When TiBaOF4 (space group Pbcn) is calculated with HSE06, the theoretical E_g (direct) is 5.06 eV, the theoretical band gap including spin-orbit coupling is 5.06 eV, the ρ_calc is 4.18 g/cc and the E_hull (compound itself excluded from the hull) is 50 meV per atom.
When Al3Ti3C (space group Fd-3m) is calculated with r2SCAN, the r2SCAN resistivity of a square wire of width 8 nm at 300 K, including any spin-orbit correction is 143.5 μΩ-cm, the r2SCAN Drude scattering time τ of electrons at 300 K, including any SOC correction is 8.5 fs, the ρ_ph(77 K) from Ziman's resistivity formula is 11.41 μΩ-cm, the plasma frequency ω_p (r²SCAN, with any spin-orbit correction) is 2.22 eV, the relative increase in electron-phonon resistivity with temperature at 300 K in r²SCAN (spin-orbit correction included, if any) is 0.405 % per K and the resistivity along the most resistive direction divided by that along the least resistive (r²SCAN, any spin-orbit correction included) is 1.00.
We ran r2SCAN+rVV10 on NaSb3O4Br2 (space group Amm2) and found that its V/N is 18 Å³ per atom.
We ran r2SCAN on the (011) surface plane of SnHf2 (space group Pnma) and found that its specific surface energy is 1.6 J/m2.
When ordered UGa1.5Al0.5 (space group P-6m2) is calculated with r2SCAN, the V/N is 21 Å³ per atom.
We ran r2SCAN on Ga9Ni2K (space group P-62m) and found that its net magnetization is 0.0 μ_B/atom.
We ran r2SCAN on the (101) surface plane of Sn2GaTa5 (space group I4/mcm) and found that its specific surface energy is 1.8 J/m2.
We ran optB86b-vdW on CuIrSr2 (space group R3m) and found that its ρ_calc is 5.92 g/cc, its E_hull (compound itself excluded from the hull) is 21 meV per atom and its N(E_F) is 0.47 per eV per atom.
We ran r2SCAN on the (42-1) surface plane of Fe5B2 (space group C2/c) and found that its specific surface energy is 2.6 J/m2.
When CaLiAs (space group Pnma) is calculated with vdW-DF-cx, the ρ_calc is 3.34 g/cc and the E_hull (compound itself excluded from the hull) is -86 meV per atom.
When lanthanum tungsten nitride (space group R3m) is calculated with r2SCAN+D4, the V/N is 13 Å³ per atom.
When potassium sulfate (space group P21/m) (no spin) is calculated with r2SCAN+rVV10, the V/N is 16 Å³ per atom. When K2SO4 (Pnma) is measured, the volume is 15.22 Å³/atom (100 K, diffraction).
We ran r2SCAN on Zn3Ni2Zr (space group Imm2) and found that its ρ_calc is 8.15 g/cc, its E_hull (compound itself excluded from the hull) is 21 meV per atom, its cohesive energy E_c is 3.57 eV per atom and its N(E_F) is 0.24 per eV per atom.
When Ba6Sb3O (space group Cmc21) is calculated with r2SCAN+rVV10, the shear elastic modulus is 8 GPa and the Young's modulus is 21 GPa.
We ran r2SCAN on BiLaSe (space group P4/nmm) and found that its shear elastic modulus is 39 GPa and its Young's modulus is 95 GPa.
When VMo2O6 (space group P42/mnm) is calculated with r2SCAN, the compression modulus is 264 GPa.
When RhLuO3 (space group Pnma) is calculated with r2SCAN, without spin-orbit coupling, over all directions, the CBM effective mass is 3.16 m₀.
When V2Li4F9 (space group P-3c1) is calculated with r2SCAN (remark: the magnetic order is undecided), the largest site-resolved magnetic moment is 1.85 μ_B, the net magnetization is 0.39 T and the energy change from FM to the most stable non-FM ordering is 0.0 meV per magnetic atom.
When SnHf3O8 (space group Immm) is calculated with r2SCAN+rVV10, the shear elastic modulus is 104 GPa and the Young's modulus is 271 GPa.
When Ca5Cu2N4 (space group P4/ncc) is calculated with r2SCAN+rVV10 with the gap of HSE06, with independent particles, the extinction coefficient κ of the film at a wavelength of 193 nm is 1.06 and the refractive index n of the film at 193 nm is 1.82.
We ran r2SCAN+U on ZnNi3B4O10 (space group P1) and found that its MFP above which phonons contribute half of κ_L at 300 K from the Boltzmann transport equation with r²SCAN+U is 25.0 nm and its 4-phonon to total scattering rate ratio τ_4ph⁻¹/τ_tot⁻¹ for heat-carrying modes (phonon BTE, r2SCAN+U, 300 K) is 15.0 %.
When B3 magnesium telluride is calculated with r2SCAN, the energy of the next band above the CBM at the same k-point, relative to the CBM is 2.93 eV, the smallest energy separation to the next band among states near the valence band maximum is 0.00 eV, the minimum eigenvalue of the hole effective-mass tensor is 0.98 m₀, the highest hole effective mass in any crystal direction is 0.98 m₀, the energy separation between the VBM and the opposite-spin valence band edge is 0.00 eV and the separation ΔE between the top valence band and the next lower band at the hole band edge is 0.00 eV.
When Zn2Si2BiAs3 (space group C2) is calculated with HSE06, the V/N is 24 Å³ per atom.
We ran r2SCAN, harmonic on In2Ba3O5F2 (space group I4/mmm) and found that its lowest optical phonon frequency ω_opt(Γ) in r2SCAN (< 0 if imaginary) is 51 1/cm, its r2SCAN frequency of the highest-lying Γ phonon before the LO-TO correction is 684 1/cm, its softest cell-doubling zone-boundary phonon in r2SCAN (imaginary frequencies given as negative) is -53 1/cm, its r2SCAN imaginary soft-mode frequency (most negative value, 0 if none) is -53 1/cm and its r²SCAN maximum phonon frequency ω_max is 705 1/cm.
We ran r2SCAN+DMFT at 600 K with a fixed double counting on Al2MnCr3 (space group P4/mmm) (double counting: fixed, bands: r2scan, kelvin: 600) and found that its relative change in ρ at one-tenth of the assumed scattering rate is 19 %, its DMFT-calculated S²/ρ in the PM phase at 600 K is 0.4 μW/(cm K²) and its paramagnetic-state electron thermal conductivity at 600 K from dynamical mean-field theory is 10.3 W/(m K).
When the (001) surface plane of LaBa3O4 (space group C2/m) is calculated with r2SCAN, the specific surface energy is 0.4 J/m2.
When the (100) surface plane of SnCaSiO5 (space group C2/c) is calculated with r2SCAN, the ionization potential is 6.7 eV.
We ran r2SCAN on Al4Co5Fe (space group P4/mmm) and found that its ρ_calc is 6.69 g/cc, its E_hull (compound itself excluded from the hull) is 16 meV per atom, its cohesive energy E_c is 4.73 eV per atom and its N(E_F) is 0.22 per eV per atom.
When the (110) surface plane of CoPrGe3 (space group I4mm) (no spin) is calculated with r2SCAN, the specific surface energy is 1.2 J/m2.
We ran Boltzmann equation in r2SCAN, with Cr's mass set to 69.7 on spinel CoCr2O4 (space group Fd-3m) (temperature: 300, mass of: Cr, mass: 69.7) (remark: without scattering by spins) and found that its b-axis lattice thermal conductivity at 300 K (BTE, r2SCAN) with the atomic mass of one element changed is 50.21 W/(m K) and its c-axis lattice thermal conductivity at 300 K from the Boltzmann transport equation in r2SCAN with the atomic mass of one element altered is 50.21 W/(m K).
When Sr4Bi2O (space group I4mm) is calculated with phonons at Γ and the response to a field (r2SCAN+rVV10), the static permittivity entered in the AMSET transport calculation is 21.4 and the effective POP energy is 20 meV.
When stannite-type GaZn2CuSe4 is calculated with derived from AMSET without the carriers' screening of phonons (r2SCAN's bands fitted to HSE06's, with spin-orbit coupling), and from the phonons' Boltzmann equation (r2SCAN), the dimensionless figure of merit at 600 K, optimised over electron concentration, with the phonon thermal conductivity scaled from 300 K is 0.0741.